Calculated properties

KNa2P in Pmmn by PBEsol0 -> calculated widest gap near the Fermi level 1.440 eV, calculated gap between filled and empty levels 1.440 eV
Cd4HgSSe4 in Imm2, orthorhombic, neutral selenium vacancy defect (site 3 of 4), supercell size: 30 atoms by r2SCAN+rVV10 -> calculated widest gap near the Fermi level 1.204 eV, calculated gap between filled and empty levels 1.204 eV
Zn6S2Se3Te in Cm, monoclinic, neutral sulfur-on-selenium antisite defect (site 2 of 3), supercell size: 36 atoms by optB86b-vdW -> calculated widest gap near the Fermi level 1.010 eV, calculated gap between filled and empty levels 1.010 eV
Sc2InF7 in Cmmm, orthorhombic, zirconium substituting for scandium, 1 of 8 replaced by DSH -> calculated widest gap near the Fermi level 3.534 eV, calculated gap between filled and empty levels 2.784 eV, net spin moment of the cell 1 μB, largest spin moment on one atom 0.538 μB
PtPdS4 in P21/c, monoclinic, neutral platinum-on-palladium antisite defect, supercell size: 24 atoms by revPBE0 -> calculated widest gap near the Fermi level 2.002 eV, calculated gap between filled and empty levels 2.002 eV
Ca2Nb2O7 in C2/m by r2SCAN+D3(BJ) -> calculated widest gap near the Fermi level 4.617 eV, calculated gap between filled and empty levels 4.617 eV; vs experiment: Ca2Nb2O7 (phase not stated): band gap 4.3 eV (powder)
NbSn3S8, zirconium substituting for niobium in a sheet, 1 of 4 replaced by r2SCAN meta-GGA -> calculated widest gap near the Fermi level 0.560 eV, calculated gap between filled and empty levels 0.000 eV
CaAgSeCl in R-3m, rhombohedral, magnesium substituting for silver, 1 of 8 replaced by HSE06+D3(BJ) -> calculated widest gap near the Fermi level 2.353 eV, calculated gap between filled and empty levels 0.000 eV
tribarium silicate in I4/mcm, tetragonal, sulfur substituting for oxygen (next to 1 Si), 1 of 20 replaced by HSE06 hybrid DFT -> calculated widest gap near the Fermi level 4.994 eV, calculated gap between filled and empty levels 4.994 eV
C-type lutetium disilicate by DD-r2SCANH -> calculated widest gap near the Fermi level 8.240 eV, calculated gap between filled and empty levels 8.240 eV; vs experiment: optical gap 7.15 eV (10 K, exciton peak in synchrotron VUV luminescence excitation)
LaCoO3 in R-3c by r2SCAN meta-GGA -> calculated widest gap near the Fermi level 0.494 eV, calculated gap between filled and empty levels 0.494 eV; vs experiment: band gap 0.3 eV (at an unstated temperature, by optical conductivity)
MgHgZn2Te4 in P3m1, trigonal, neutral magnesium vacancy defect, supercell size: 32 atoms by HSE06 hybrid DFT (remark: doubtful: the moment doesn't fit the electron count, so bands are partly filled on this k-mesh) -> calculated widest gap near the Fermi level 1.200 eV, calculated gap between filled and empty levels 0.000 eV, net spin moment of the cell 1 μB, largest spin moment on one atom 0.270 μB
GaAl2AsSb2 in P3m1, trigonal by r2SCAN0 -> calculated widest gap near the Fermi level 1.303 eV, calculated gap between filled and empty levels 1.303 eV
BaAg2GeSeTe3 in P1, triclinic, bromine substituting for tellurium (site 3 of 3), 1 of 12 replaced by HSE06 hybrid DFT (remark: doubtful) -> calculated widest gap near the Fermi level 0.448 eV
InAlSb2 in R3m, rhombohedral, lead substituting for indium, -1% biaxial strain in the (0001) plane (cubic {111}), 1 in 7 substituted by r2SCAN+rVV10 -> calculated widest gap near the Fermi level 0.362 eV, calculated gap between filled and empty levels 0.000 eV
lithium hexafluoroantimonate(V) in R-3, rhombohedral by PBEsol+D3(BJ) -> calculated widest gap near the Fermi level 5.308 eV, calculated gap between filled and empty levels 5.308 eV